Computed values

Calculations on free holes in orthorhombic K$_{2}$CdPb (space group Cmcm) with r2SCAN + spin-orbit coupling (remark: The undoped crystal's own electrons and holes change the coefficient by 10 μV/K or more up to 10¹⁸ per cm³ at 300 K, up to 10²⁰ at 600 K and up to 10²⁰ at 900 K, and the second set's often at heavier doping and lower temperature too. Those values, of which some even have their sign reversed, hang on the gap, and on giving electrons and holes the same relaxation time. r2SCAN usually makes a gap too narrow. HSE06 gives these bands a gap of 0.36 eV) yield a Seebeck coefficient at 600 K (doping 1e+18 per cm³) of -79 μV/K, a Seebeck coefficient at 600 K (doping 1e+19 per cm³) of -2 μV/K, a Seebeck coefficient at 600 K (doping 1e+20 per cm³) of 276 μV/K and a Seebeck coefficient at 600 K (doping 1e+21 per cm³) of 143 μV/K.
With r2SCAN + spin-orbit coupling, we obtain for BaSrGe (space group Pnma) (remark: The undoped crystal's own electrons and holes change the coefficient by 10 μV/K or more up to 10¹⁸ per cm³ at 300 K, up to 10¹⁹ at 600 K and up to 10²⁰ at 900 K, and the second set's often at heavier doping and lower temperature too. Those values, of which some even have their sign reversed, hang on the gap, and on giving electrons and holes the same relaxation time. r2SCAN usually makes a gap too narrow. HSE06 gives these bands a gap of 0.36 eV) a undoped Seebeck coefficient (c, 300 K) of -220 μV/K, a undoped Seebeck coefficient (c, 600 K) of -144 μV/K and a undoped Seebeck coefficient (c, 900 K) of -132 μV/K.
Calculations on xenotime erbium phosphate (at 300 kelvin) with r2SCAN yield a lattice thermal conductivity (a) of 14 W/(m K), a lattice thermal conductivity (b) of 14 W/(m K) and a lattice thermal conductivity (c) of 19 W/(m K). Experiment gives ErPO4 (I41/amd) a thermal conductivity of 12.01 W/(m K) (polycrystal, 98% dense, 293 K, from thermal diffusivity and specific heat).
With r2SCAN + spin-orbit coupling, we obtain for electrons in KMgAsO4·6H2O (space group Pmn21) a Seebeck coefficient at 900 K (doping 1e+18 per cm³) of -554 μV/K, a Seebeck coefficient at 900 K (doping 1e+19 per cm³) of -357 μV/K and a Seebeck coefficient at 900 K (doping 1e+20 per cm³) of -173 μV/K.